Task: estimate the PBEsol result for an isolated sheet of SnMoS4 (in-plane ε_xx = ε_yy = +2%).
Answer: work function 6.04 eV

Task: estimate the MACE-MPA-0 (machine-learned potential) result for Fe3Au (Pm-3m) (remark: without LO-TO splitting).
Answer: top zone-centre optical mode 218 cm-1

Q: What does HSE06@PBE give for an isolated sheet of InSe (indium(II) selenide) (in-plane ε_xx = ε_yy = +0.75%)?
A: The valence band maximum below the vacuum level is 6.38 eV.

Q: What does r2SCAN give for Ag2CuAl (P3m1) (at 5 GPa) (remark: doubtful)?
A: The Fermi-surface average of v_F is 9.877 10⁵ m/s.

Q: What does PBEsol give for Bi2RuTiO6 (R-3)?
A: The density is 9.294 g/cc, the nearest-neighbor distance averaged over all atoms is 2.058 Å, the lattice parameter along the a axis is 5.717 Å, the c is 12.55 Å and the mean distance between the titanium site and the 6 closest atoms is 1.967 Å.

Q: What does PBE give for Y2HfTiO7 (Cm)?
A: The atomic volume is 15.8 Å3/atom.

Q: What does PBEsol give for BaAlSi (P-6m2)?
A: The c13 is 23.53 GPa, the c33 is 74.86 GPa, the c44 is 38.45 GPa, the VRH Poisson's ratio is 0.199, the longitudinal wave speed c_L in a polycrystal is 5.115 km s⁻¹ and the polycrystalline transverse sound velocity is 3.137 km s⁻¹.

Q: What does vdW-DF-cx give for Ge2OF2 (C2/m) ((001) in-plane biaxial strain of -1.5%)?
A: The theoretical smallest direct gap is 3.194 eV.

Q: What does LDA give for BiAsSeTe2 (R3m) (same cell size and shape as BiSbSeTe2) (remark: doubtful: the gap is so narrow that the bands may be crossed or inverted)?
A: The theoretical bandgap is 0.13 eV.

Task: estimate the PBEsol result for KLiNb2O6 (R32).
Answer: formation energy from the elements -2.55 eV per atom

Task: estimate the PET-OMat-S (machine-learned potential) result for HfZrMo2Si2 (Pmc21).
Answer: atomic volume 16.8 Å3/atom

Q: What does PBEsol give for cubic perovskite lead(II) zirconate?
A: The formation energy from the elements is -2.48 eV per atom.

Q: What does PBE give for Fe3PtNi3 (R3m) ((0001) in-plane biaxial strain of +2.4%)?
A: The mean density of states in a window of roughly ±0.2 eV centred on E_F is 1.066 states/eV per atom, the degree of spin polarisation around E_F is -68.25 %, the maximum site-projected spin moment is 2.827 μB and the average in-plane stress (tensile positive) is 6.566 GPa.

Task: estimate the TPSS result for HfMo3N4 (P-3m1).
Answer: mean density of states in a window of roughly ±0.2 eV centred on E_F 0.368 states/eV per atom

As measured, unstrained Ti3C2Si (P63/mmc) has a volume of 12.06 Å³/atom (diffraction).
Q: What does PBEsol give for alpha-Ti3C2Si ((0001) in-plane biaxial strain of +0.8%)?
A: The atomic volume is 11.9 Å3/atom.

Task: estimate the PBE+D3(BJ) result for Bi2InSbTe6 (R3m) ((0001) in-plane biaxial strain of +1.2%).
Answer: lattice parameter along the a axis 4.378 Å, c 58.66 Å, density 7.265 g/cc, nearest-neighbor distance averaged over all atoms 3.052 Å, smallest first-neighbour distance of tellurium 2.928 Å and longest center-to-vertex distance in the Te coordination polyhedron 3.248 Å